Q: What does HSE06+D3 give for NaH2I (space group P21/m)?
A: The lattice constant a is 4.451 Å, the lattice constant b is 4.480 Å, the lattice constant c is 9.497 Å, the density is 2.666 g/cm³, the mean distance to the nearest neighbour is 1.824 Å and the β of the conventional cell is 91.76 °.

Q: What does r2SCAN give for cubic thallium hexachloroplatinate(111) surface (space group Fm-3m, cubic) (5.6-Å-thick slab)?
A: The surface energy is 0.08 J/m2.

Task: estimate the HSE06 result for tetragonal Fe$_{2}$CoPt(100) surface (space group I-4m2, tetragonal) (3.6-Å-thick slab).
Answer: calculated band gap 0.00 eV

Task: estimate the HSE06 result for W2MoCo3 (space group Pmm2).
Answer: calculated band gap 0.00 eV

Q: What does HSE06 give for a neutral Ta monovacancy (V$_{Ta}$) in tetragonal TaRuCo$_{2}$ (space group I4/mmm, tetragonal) (relative to the pure elements, supercell of 32 atoms) (remark: doubtful: it includes the strain energy of another functional's geometry)?
A: The defect formation energy is 5.57 eV.

Task: estimate the WC result for rhombohedral Ga$_{2}$NAs(11-20) surface (space group R3m, rhombohedral) (7.2-Å-thick slab).
Answer: electron affinity 4.32 eV

Task: estimate the PBEsol result for an Al dopant on a Zn site (Al$_{Zn}$) (site 1 of 3) in orthorhombic Sr$_{4}$Zn$_{3}$Si (space group Pmm2, orthorhombic) (1/12 substitution).
Answer: density of states within about 0.4 eV of the Fermi level 0.777 states/eV per atom

Task: estimate the mTASK result for a Pb dopant on a Sn site (Pb$_{Sn}$) in cubic CuSn$_{2}$ (space group Fm-3m, cubic) (1/16 substitution) (remark: doubtful).
Answer: density of states within about 0.4 eV of the Fermi level 0.422 states/eV per atom

Q: What does r2SCAN+D3(BJ) give for a neutral In antisite on the Ga site (In$_{Ga}$) (site 2 of 3) in monoclinic In$_{3}$Ga$_{3}$AlSb$_{7}$ (space group Cm, monoclinic) (relative to the pure elements, supercell of 42 atoms)?
A: The defect formation energy is -0.06 eV.

Q: What does LDA give for Rh substituting for Ag in chalcopyrite AgGaSe2 (space group I-42d) (1 in 8) (remark: doubtful)?
A: The net spin moment of the cell is 0.327 μB and the largest spin moment on one atom is 0.202 μB.

Task: estimate the PBEsol result for tetragonal Co$_{5}$Si(110) surface (space group P4/mmm, tetragonal) (5.4-Å-thick slab).
Answer: calculated band gap 0.00 eV

Task: estimate the HSE06 result for the (10-10) surface of Pt3Cu2 (space group P-3m1) (9.4 Å film).
Answer: density of states within about 0.2 eV of the Fermi level 0.451 states/eV per atom

Task: estimate the LDA result for tetragonal RbScO$_{2}$ (space group I-42d, tetragonal) (remark: doubtful: it includes the strain energy of another functional's geometry).
Answer: energy of formation -2.99 eV/atom

Q: What does HSE06 give for half-Heusler NbCoGe(110) surface (14.0-Å-thick slab)?
A: The electron affinity is 4.03 eV.

Task: estimate the optB86b-vdW result for a neutral Ag antisite on the Pd site (Ag$_{Pd}$) in tetragonal CaPd$_{2}$Ag$_{4}$ (space group I4/mmm, tetragonal) (relative to the pure elements, supercell of 28 atoms) (remark: doubtful: it includes the strain energy of another functional's geometry).
Answer: defect formation energy 0.24 eV

Task: estimate the PBEsol result for Mg4Cd4S4TeSe3 (space group I4/mmm).
Answer: elastic Debye temperature 321.6 K

Q: What does HSE06 give for tetragonal Ta$_{3}$As (space group I-4, tetragonal) (remark: doubtful: it includes the strain energy of another functional's geometry)?
A: The energy of formation is -0.47 eV/atom.

Task: estimate the HSE06 result for Mg substituting for Ag in NaAgO (space group Cmme) (1 in 8) (remark: doubtful: it includes the strain energy of another functional's geometry).
Answer: substitution energy -1.25 eV

Q: What does HSE06 give for monoclinic Hg$_{3}$Se$_{2}$Te(010) surface (space group Cc, monoclinic) (20.0-Å-thick slab) (remark: doubtful: it includes the strain energy of another functional's geometry)?
A: The surface energy is 0.11 J/m2.

Q: What does PET-OMAD-S (machine-learned potential) give for tetragonal La$_{4}$PdZn (space group P4/mcc, tetragonal)?
A: The bulk modulus is 40 GPa.

Task: estimate the r2SCAN result for a neutral Y antisite on the Ga site (Y$_{Ga}$) in hexagonal CaYPd$_{4}$Ga$_{2}$ (space group P-6m2, hexagonal) (relative to the pure elements, supercell of 32 atoms).
Answer: defect formation energy 0.69 eV

Task: estimate the PBEsol result for a neutral Se-on-S antisite (site 1 of 3) in Pb2SSe (space group Pm) (24-atom cell).
Answer: calculated gap between filled and empty levels 0.117 eV and calculated widest gap near the Fermi level 0.212 eV
Experiment gives undoped PbS0.5Se0.5 (alloy, Fm-3m) a band gap of 0.33 eV (300 K).

Task: estimate the r2SCAN result for tetragonal NaZn$_{2}$GaO$_{4}$ (space group I-42m, tetragonal).
Answer: mean electron mass 0.27 m_e

Task: estimate the r2SCAN result for a Cd dopant on a Ca site (Cd$_{Ca}$) in rhombohedral CaPtAl$_{2}$ (space group R3m, rhombohedral) (1/8 substitution) (remark: doubtful).
Answer: density of states within about 0.4 eV of the Fermi level 0.347 states/eV per atom

Task: estimate the r2SCAN result for the (11-20) surface of CoPt3 (space group R-3m) (13.6 Å film).
Answer: work function 4.95 eV

Task: estimate the r2SCAN result for La5TaNbO12 (space group C2).
Answer: calculated band gap 0.00 eV

Task: estimate the MGGAC result for monoclinic CaTi$_{2}$WO$_{8}$(100) surface (space group C2/m, monoclinic) (7.0-Å-thick slab).
Answer: electron affinity 4.39 eV

Q: What does HSE06 give for monoclinic Tl$_{2}$Se$_{5}$ (space group C2/m, monoclinic)?
A: The calculated band gap is 0.87 eV.

Q: What does PET-OMAD-S (machine-learned potential) give for the (110) surface of MoPd8 (space group I4/mmm) (11.6 Å film)?
A: The surface energy is 1.64 J/m2.

Q: What does PBEsol give for Y3Au2Ga (space group P4/mmm)?
A: The volume is 22.3 Å³/atom.

Task: estimate the SevenNet-0 (machine-learned potential) result for the neutral O interstitial (O$_{i}$) in orthorhombic Sr$_{3}$Pd (space group Cmcm, orthorhombic) (24-atom simulation cell, Pd-rich chemical potentials).
Answer: defect formation energy -4.51 eV

Task: estimate the rev-vdW-DF2 result for a sheet of InGaS2 (space group Cm) (2 layers).
Answer: calculated smallest direct gap 2.081 eV